Simulation summary

a (001)-oriented Pd2AsSe surface in P2_1/c (d_slab = 8.5 Å) was studied in TM, where its density of states within about 0.2 eV of the Fermi energy equals 0.463 states/eV per atom. A neutral vacant cadmium site (Vac_Cd) (site 1 of 3) in ordered CdSe0.6Te0.4 in I-4m2 (30-atom supercell) was studied in HSE06, where its computed largest energy gap near the Fermi level equals 1.585 eV and its computed E_gap (HOMO-LUMO) equals 1.585 eV. Experimentally, CdSe0.6Te0.4 (hexagonal, P63mc) has a band gap of 1.55 eV (film, optical absorption). The (110) surface of Sc2IrCo in Fm-3m (11.1 Å film) was studied in PBEsol, where its γ_surf equals 2.04 J/m2. W2SnTe2S2Se2 in P1 was studied in rev-vdW-DF2, where its average distance d_avg from Te to the 3 nearest atoms equals 2.877 Å. a (100)-oriented PtZr2Si2 surface in P4/mbm (d_slab = 9.5 Å) was studied in PBEsol, where its density of states within about 0.2 eV of the Fermi energy equals 0.552 states/eV per atom. Ta substituting for Hf in HfZr3WC5 in R3m (1 in 4) was studied in optPBE-vdW (remark: doubtful: it includes the strain energy of another functional's geometry), where its substitutional energy equals 0.68 eV. Within r2SCAN, a (010)-oriented Sr2ZnNBi surface in P2_1/m (d_slab = 8.4 Å) is found to have an electron affinity (EA) of 2.74 eV. Within rMS-RPBEl, the (100) surface of CeCo2Ge2 in I4/mmm (4.0 Å film) is found to have a maximum spin magnetic moment on a single atom of 0.001 μB. Within r²SCAN+D3(BJ)-ATM, the (11-20) surface of Hf3ZrC2Sn2 in P3m1 (8.3 Å film) is found to have a vacuum work function of 3.66 eV. Neutral interstitial oxygen (O_i) in Na2GeO3 (sodium germanate) in Cm (36-atom supercell) was studied in GW (G₀W₀@PBEsol), where its computed largest energy gap near the Fermi level equals 4.841 eV and its computed E_gap (HOMO-LUMO) equals 4.841 eV. a (110)-oriented Bi2SnMg surface in I-42d (d_slab = 11.9 Å) was studied in HSE06, where its electron affinity (EA) equals 4.12 eV. Within HSE06, a freestanding sheet of SnBr2 (stannous bromide) in P-3m1 (4 layers thick) is found to have an ionization energy of 6.79 eV.